r2SCAN meta-GGA predicts that B2 iron monosilicide (under an applied pressure of 3 GPa) has a volume of 10.0 Å³/atom. PET-OMat-S (machine-learned potential) predicts that Hf3TiRh4Sb4 [P-43m] has a volume of 20.5 Å³/atom. MACE-MPA-0 (machine-learned potential) predicts that Ta$_5$Pd$_2$ [I4/mmm] (+1.6% equibiaxial strain in (001)) has a volume of 17.5 Å³/atom. In experiments on MgSiP2 (I-42d), the volume is 20.65 Å³/atom (diffraction). DFT (PBEsol) gives chalcopyrite magnesium silicon phosphide [I$\bar{4}$2d] a volume of 20.7 Å³/atom.